Computed values

InS (indium monosulfide) in Pnnm / r2SCAN (remark: without LO-TO splitting) / ω_max(Γ): 338 1/cm [measured: highest zone-centre phonon 317.6 cm⁻¹ (single crystal, 300 K, Raman scattering)]